formula & space group & system & measured & theory & remark & average volume per atom [Å³/atom] \\
\hline
rhombohedral Li3CaRu2Ga6 & No. 160 & - & - & SOGGA & - & 16 \\
monoclinic CoAlSi & No. 11 & - & - & MACE-MPA-0 (machine-learned potential) & - & 14 \\
tetragonal Sc2HfAlC & No. 123 & - & - & HISS+SOC & - & 18 \\
tetragonal La3Ge & No. 139 & - & - & AM05 & - & 28 \\
Ga3Al2AsSb4 & Imm2 & +0.75% uniaxial strain along [010] & - & r2SCAN-L & - & 28 \\
HfPd2Ag & P4/mmm & - & - & TM & - & 16 \\
ScZnAg2 & P4mm & - & - & GGA-PBEsol & - & 17 \\
monoclinic Na3Eu2BiS6 & No. 12 & - & - & PET-OMat-S (machine-learned potential) & - & 24 \\
Rb4HClBr2 & P2/m & - & - & LDA & - & 33 \\
tetragonal TaRhIr2 & No. 123 & - & - & r²SCAN & - & 15 \\
tetragonal SrCuGe & No. 109 & - & - & MS0 & - & 23 \\
tetragonal ZrCo2Sb2 & No. 139 & - & - & MACE-MPA-0 (machine-learned potential) & doubtful: it relaxed to a cell whose proportions differ from the given one's by over 8% & 18 \\
tetragonal LaInN & No. 129 & - & - & HSE & - & 27 \\
monoclinic Ga3AlAsSb2P & No. 6 & - & - & HSE & - & 25 \\
D022 VNi3 & I4/mmm & +1.5% biaxial strain in the (001) plane & unstrained VNi3 (I4/mmm): volume 11.14 Å³/atom (diffraction) & PET-OMAD-S (machine-learned potential) & - & 11 \\
trigonal TiTa3Nb2C6 & No. 156 & - & - & MACE-MPA-0 (machine-learned potential) & - & 11 \\
wurtzite ZnS & P63mc & - & volume 19.81 Å³/atom (diffraction) & optB88-vdW & - & 20 \\
orthorhombic RuRhPtAl3 & No. 38 & biaxially strained by -3% in the (001) plane & - & r²SCAN & - & 13 \\
hexagonal Zr4RuAlC2 & No. 187 & - & - & HSE & - & 16 \\
Co3PdSi4 & R3 & - & - & LDA & - & 11 \\
HfNiZn2 & F-43m & - & - & HSE & - & 15 \\
monoclinic ZrReSn2S8 & No. 12 & - & - & GAM & - & 24 \\
tetragonal Ni3Sn & No. 139 & biaxially strained by -3% in the (110) plane & unstrained Ni3Sn (Fm-3m): volume 13.37 Å³/atom (diffraction) & PET-MAD-S 1.6 (machine-learned potential) & - & 12 \\
orthorhombic Ba3SeTe2 & No. 71 & - & - & HSE & - & 41 \\
trigonal NaGeO6I & No. 149 & - & - & PET-OMat-S (machine-learned potential) & - & 13 \\
tetragonal Pd2RhAl & No. 123 & - & - & r2SCAN-L & - & 14 \\
cubic Si4C3Ge & No. 215 & biaxially strained by +1.5% in the (001) plane & - & MACE-MPA-0 (machine-learned potential) & - & 13 \\
tetragonal ZnPdAu6 & No. 139 & - & - & r²SCAN & - & 17 \\
orthorhombic Ti3MoSi2 & No. 42 & uniaxial [010] strain of +2% & - & GGA-PBEsol & - & 15 \\
cubic Re2CoGa & No. 216 & - & - & r²SCAN & - & 14 \\
tetragonal Rb2HfCl4Br2 & No. 87 & - & - & PET-OMat-S+D3(BJ) (machine-learned potential) & - & 31 \\
cubic NbVW2 & No. 225 & - & - & r2SCAN+SOC & - & 16 \\